Calculated properties

[HSE] CuGePS [R3m], +1.12% shear strain between [1-100] and [11-20] (remark: without LO-TO splitting): maximum zone-center phonon frequency (no LO-TO splitting) = 426 cm-1
[GGA-PBEsol] CsK2Br3 [I4/mmm]: electron effective mass = 0.38 m_0
[HSE] MgRuGa [Pmmm]: bulk elastic modulus = 110 GPa
[HSE] Cu2CdSnSe3Te [Cm], -0.5% biaxial strain in the (010) plane: calculated E_g^dir = 0.697 eV, ΔE vs. the undeformed cell = 0.500 meV per atom, mean in-plane stress σ_∥ (positive = tensile) = -0.527 GPa
[GGA-PBEsol] AgCd2AlS4 [I-42m]: modulus of rigidity (Hill average) = 19.33 GPa, aggregate Young's modulus Y (VRH) = 52.90 GPa, single-crystal elastic constant C11 = 83.74 GPa, single-crystal elastic constant C12 = 59.61 GPa, single-crystal elastic constant C13 = 59.15 GPa
[HSE] NiGaAs [F-43m]: calculated bandgap energy = 0.0 eV
[MACE-MPA-0 (machine-learned potential)] Mn2RuC6N6 [P-31m] (remark: not the ground state): volume = 15 Å³/atom
[MACE-MPA-0 (machine-learned potential)] MnPb2 [I4/mcm], +3% shear strain between [110] and [001]: ΔE vs. the undeformed cell = 1.031 meV per atom, τ_shear = 0.452 GPa
[PET-MAD-S 1.6 (machine-learned potential)] BaGeF6 [R-3m]: volume = 14 Å³/atom [measured: volume 13.63 Å³/atom (diffraction)]
[rigid-ion Morse (force field)] CaSc2O4 [P21/m]: lowest zone-center optical phonon frequency (negative if imaginary) = 101.1 cm-1
[PBEsol+DMFT] NiCoSe2 [R-3m]: largest local d moment surviving at long times in the paramagnet = 1.013 μB, largest instantaneous d-shell magnetic moment = 1.281 μB
[GGA-PBEsol] Cd2HgZnS3Se [Pm]: hole effective mass m_h* harmonically averaged over directions = 0.195 m_0, modulus of rigidity (Hill average) = 18.88 GPa, aggregate Young's modulus Y (VRH) = 51.35 GPa, max. Γ phonon freq. (computed cell) = 302.0 cm-1, energy of mixing ΔE_mix (reference states: Cd3ZnS3Se and Hg3ZnS3Se, both in space group Pm) = 2.432 meV per atom, polycrystalline Poisson's ratio ν (Hill average) = 0.360
[DD-RSH-CAM] BeAg2TiO4 [I-42m]: calculated E_g^dir = 4.040 eV
[optB88-vdW] Zr2C [Fd-3m], on the lattice of Ti2C: near-Fermi-level density of states (DOS, window half-width ≈ 0.4 eV) = 0.612 states/eV per atom
[EAM (force field)] Ta4MoW [Cmmm]: volume = 17 Å³/atom
[r²SCAN-L] Ta3Pd2 [I4/mmm], +2% biaxial strain in the (001) plane: near-Fermi-level density of states (DOS, window half-width ≈ 0.2 eV) = 0.766 states/eV per atom, mean in-plane stress σ_∥ (positive = tensile) = 5.206 GPa
[GGA-PBEsol] LaTaNbIr2 [I-4m2]: formation enthalpy = -0.5 eV atom⁻¹
[r²SCAN] Ti2WIn [P4/mmm]: formation enthalpy = -0.2 eV atom⁻¹
[GGA-PBEsol] Co2MnSb [Fm-3m], on the lattice of Co2MnGa: magnetization M = 1.3 μB per atom
[HSE06+BSE] BaCd2F6 [Immm]: binding energy E_b of the lowest-energy direct exciton = 0.951 eV, BSE refractive index at 589 nm = 1.665
[rVV10] ZrSn2S4Se2 [P3m1]: lowest zone-center optical phonon frequency (negative if imaginary) = 21.42 cm-1
[GGA-PBEsol] MgTiCu4 [Cmmm]: bulk elastic modulus = 129 GPa
[optB88-vdW] Ti2HfGa5 [I4mm]: calculated bandgap energy = 0.0 eV
[HSE] BaZnNiGa [R3m] (remark: without LO-TO splitting): maximum zone-center phonon frequency (no LO-TO splitting) = 216 cm-1
[DFT-LDA] Ti2HfSn [Cmcm]: near-Fermi-level density of states (DOS, window half-width ≈ 0.2 eV) = 0.789 states/eV per atom
[vdW-DF3-opt1] BiSe2 [Ibam]: near-Fermi-level density of states (DOS, window half-width ≈ 0.4 eV) = 0.278 states/eV per atom
[vdW-DF2] V2MoRu [P4/mmm]: volume = 15 Å³/atom
[r²SCAN] Pt3Al [Pm-3m], -1.5% uniaxial strain along [111]: a-axis lattice constant = 3.882 Å, density = 17.38 g/cm^3, average nearest-neighbor distance = 2.727 Å, minimum first-shell distance around Pt = 2.727 Å, first-shell Pt bond distance (max.) = 2.763 Å, mean ε_trans = 0.458 % [measured: unstrained Pt3Al (Cu3Au type, Pm-3m): a = 3.876 Å; unstrained Pt3Al (phase not stated): density 17.453 g/cm³ (X-ray)]
[r²SCAN] In3Al2N3Sb2 [R3m]: volume = 20 Å³/atom
[r²SCAN+rVV10] CaPd2PAs [I4mm]: formation enthalpy = -0.9 eV atom⁻¹
[PET-OMat-S (machine-learned potential)] SrAgBi [P63mc], on the lattice of CaAgBi: lowest zone-center optical phonon frequency (negative if imaginary) = 59.84 cm-1
[HSE] Sc2ZrAgCu2Al3 [Amm2]: near-Fermi-level density of states (DOS, window half-width ≈ 0.2 eV) = 0.453 states/eV per atom